Computed values

When Ga2InN2As (space group Imm2, no. 44) is calculated with DFT (LDA), the mean density of states in a window of roughly ±0.2 eV centred on E_F is 0.130 states/eV per atom. We ran DFT-HSE06 on SnIr3Ti3Li3Si2 (space group Imm2, no. 44) (biaxially strained by +0.75% in the (100) plane) and found that its lowest optical-branch frequency at the BZ center (negative for an imaginary mode) is 103.3 cm-1. We ran DFT-HSE06 on rocksalt WC (constrained to the TiC lattice) and found that its mean density of states in a window of roughly ±0.2 eV centred on E_F is 0.449 states/eV per atom. We ran DFT-r2SCAN on K2Te (space group Cmcm, no. 63) and found that its lowest optical-branch frequency at the BZ center (negative for an imaginary mode) is -62.89 cm-1. When ordered Mg0.75Zn0.25O (space group C2/m, no. 12) (biaxially strained by +1.6% in the (010) plane) is calculated with mBJ, the calculated E_gap is 5.1 eV. When Au2HPS4 (space group P1) (+3% biaxial strain in the (001) plane, other dimensions held) is calculated with DFT-r2SCAN, the calculated minimum direct band gap is 2.639 eV. We ran DFT-HSE06 on ZnRh2Nb (space group Fm-3m, no. 225) and found that its calculated E_gap is 0.0 eV. When Ti2RuB2 (space group P4/mbm) is calculated with vdW-DF-cx (remark: doubtful: it includes the strain energy of another functional's geometry), the E_form is -1.0 eV atom⁻¹. We ran rVV10 on GeSe2 (space group P63mc, no. 186) (remark: doubtful: it relaxed to a cell whose proportions differ from the given one's by over 8%) and found that its mean density of states in a window of roughly ±0.2 eV centred on E_F is 0.355 states/eV per atom. When AlCuC4N4 (space group P-43m, no. 215) is calculated with DFT-PBEsol (remark: without LO-TO splitting), the top zone-centre optical mode is 2224 cm-1. When V2CSe2 (space group R-3m) is calculated with HSE06+D3(BJ), the calculated E_gap is 0.0 eV. We ran SCAN on InZn2LiSe4 (space group I-42m, no. 121) (remark: doubtful: it includes the strain energy of another functional's geometry) and found that its E_form is -0.9 eV atom⁻¹. When Zr2ScN3 (space group C2/m, no. 12) is calculated with HISS, the mean density of states in a window of roughly ±0.4 eV centred on E_F is 0.214 states/eV per atom. When Sn4S5 (space group I4/m) (-1.2% biaxial strain in the (110) plane) is calculated with r²SCAN+D3(BJ), the mean density of states in a window of roughly ±0.2 eV centred on E_F is 0.364 states/eV per atom, the E_strain is 2.357 meV per atom and the mean in-plane normal stress in the tension-positive convention is -1.336 GPa. We ran PET-OMAD-S+D3(BJ) (machine-learned potential) on ordered AgAl0.5Ga0.5O2 (space group P-3m1, no. 164) (superlattice, 1/1 stacking) and found that its B_0 is 166 GPa. When YCu2Si2 (space group I4/mmm) is calculated with DFT-PBEsol, the volume per atom is 15 Å³ per atom. When InAuNi2 (space group P4/mmm, no. 123) (constrained to the Pd2AuIn lattice) is calculated with rev-vdW-DF2, the mean density of states in a window of roughly ±0.2 eV centred on E_F is 0.444 states/eV per atom and the largest atomic spin magnetic moment is 0.000 μB. We ran DFT (LDA) on PdCuSc2 (space group Fm-3m) (remark: without LO-TO splitting) and found that its top zone-centre optical mode is 246 cm-1. We ran PET-OMat-S (machine-learned potential) on ScYNa2S4 (space group P-3m1, no. 164) and found that its lowest optical-branch frequency at the BZ center (negative for an imaginary mode) is 38.64 cm-1, its orientation-averaged phonon thermal conductivity at 300 K is 3.372 W m⁻¹ K⁻¹, its κ_ph(300 K) perpendicular to the c axis is 4.369 W m⁻¹ K⁻¹, its κ_L,c(300 K) is 1.379 W m⁻¹ K⁻¹ and its orientation-averaged phonon thermal conductivity at 300 K for isotopically pure material is 3.380 W m⁻¹ K⁻¹. We ran SOGGA on skutterudite IrSb3 (biaxially strained by -2.4% in the (111) plane) and found that its volume per atom is 24 Å³ per atom. Measurements on unstrained IrSb3 (Im-3) find a volume of 24.73 Å³/atom (diffraction). When In2B4P3Sb3 (space group P3m1, no. 156) is calculated with DFT-HSE06, the calculated minimum direct band gap is 0.329 eV and the harmonic mean of the directional hole effective masses is 0.263 m0. We ran SCAN on SnCuAu4 (space group Cmmm, no. 65) (remark: doubtful: it includes the strain energy of another functional's geometry) and found that its E_form is 0.0 eV atom⁻¹. When Mg2CaAsP (space group P3m1, no. 156) (superlattice, 1/1 stacking) is calculated with DFT-HSE06, the calculated E_gap is 2.0 eV. We ran PET-OMat-S (machine-learned potential) on GaNi2Cu2Zr (space group Imm2, no. 44) (biaxially strained by -1% in the (001) plane) (remark: without LO-TO splitting) and found that its top zone-centre optical mode is 365 cm-1. We ran DFT-HSE06 on MgYAu2Ga2 (space group P-3m1) and found that its E_form is -0.7 eV atom⁻¹. When Nb3W2C5 (space group P-6m2, no. 187) is calculated with MACE-MPA-0 (machine-learned potential), the E_form is -0.2 eV atom⁻¹. We ran r²SCAN+rVV10 on GaMnInF6 (space group P312, no. 149) (biaxially strained by -1.5% in the (0001) plane) and found that its largest atomic spin magnetic moment is 4.416 μB, its E_strain is 1.949 meV per atom and its mean in-plane normal stress in the tension-positive convention is -1.284 GPa. When ZnMnIn2F6 (space group Fm-3m, no. 225) ((110) in-plane biaxial strain of +2%, no out-of-plane cell relaxation) is calculated with MACE-MPA-0 (machine-learned potential), the lowest optical-branch frequency at the BZ center (negative for an imaginary mode) is -33.06 cm-1. We ran DFT-r2SCAN on NiZrSi (space group P63mc, no. 186) and found that its mean density of states in a window of roughly ±0.2 eV centred on E_F is 0.240 states/eV per atom, its isotropically averaged Drude plasma energy is 1.714 eV, its free-carrier plasma energy in the ab plane is 1.890 eV, its c-axis unscreened plasma energy is 1.294 eV, its direction-averaged ρλ is 52.65 10⁻¹⁶ Ω m² and its product of resistivity and electron mean free path in the ab plane is 50.62 10⁻¹⁶ Ω m². When In3BP4 (space group Pmm2, no. 25) is calculated with HISS+SOC, the calculated minimum direct band gap is 1.446 eV. We ran DFT-r2SCAN on AlMo (space group Fd-3m, no. 227) and found that its volume per atom is 15 Å³ per atom. We ran DFT-PBEsol on AgLaK2I6 (space group P-3m1, no. 164) and found that its harmonic mean of the directional hole effective masses is 1.032 m0.